crystal & symmetry & case & functional & remark & result & experiment \\
\hline
Sr₁₄CaMg intermetallic & P4/mmm & neutral interstitial hydrogen (Hᵢ), 32-atom cell, from the pure elements & OFR2 & doubtful: it includes the strain energy of another functional's geometry & formation enthalpy -0.82 eV & - \\
YScAs₂O₈ & I4̄m2 & neutral vacancy on the arsenic sublattice (VAs) (site 2 of 2), 36-atom cell, from the pure elements & LDA & doubtful: it includes the strain energy of another functional's geometry & formation enthalpy 8.10 eV & - \\
Cd₄HgS₄Se & P1 & antimony dopant on a sulfur site (SbS) (site 4 of 4), 1 in 16 & HSE06 & doubtful & M_tot per cell 1 μ_B & - \\
YbPd₄Pt intermetallic & Cmmm & - & LAK & doubtful: it includes the strain energy of another functional's geometry & E_mix (ref. YbPt₅ and YbPd₅, both P6/mmm) -18.17 meV per atom & - \\
trirutile WV₂O₆ & - & - & BEEF-vdW & - & density of states N(E) averaged over approximately EF ± 0.4 eV 0.494 states/eV per atom; DOS spin polarization near EF 65.15 %; max. atomic spin moment ms 1.613 μ_B & ordered moment 0.9 μB (for V, neutron powder diffraction) \\
V & Im-3m & - & r2SCAN+D3(BJ) & - & density of states N(E) averaged over approximately EF ± 0.4 eV 1.576 states/eV per atom & - \\
In3AlAs2Sb2 & P3m1 & (11-20) surface, 4.4 Å film & LDA & - & calculated minimum direct energy gap 1.611 eV & - \\
Zr₄RuAlC₂ (zirconium ruthenium aluminum carbide) & P6̄m2 & germanium dopant on a carbon site (GeC), 1 in 8 & HSE06 & - & density of states N(E) averaged over approximately EF ± 0.4 eV 0.440 states/eV per atom & - \\
TiRuRhAl intermetallic & F4̄3m & (110) surface, 10.6 Å film & PBEsol & - & surface energy 2.70 J m-2 & - \\
MnRu3Ga2 & P2/m & - & r²SCAN & - & length of lattice vector a 4.226 Å; b 3.016 Å; c-axis lattice parameter 6.662 Å; mass density 10.26 g/cm^3; avg. NN distance rNN 2.571 Å; Ru–neighbour distance averaged over the 8 closest atoms 2.593 Å & - \\
CrZn₈ intermetallic & I4/mmm & - & SevenNet-0 (machine-learned potential) & - & formation energy per atom 0.01 eV per atom & - \\
In3AlGa2As3Sb3 & P31m & - & PBEsol & - & V/N 28.5 Å³ per atom & - \\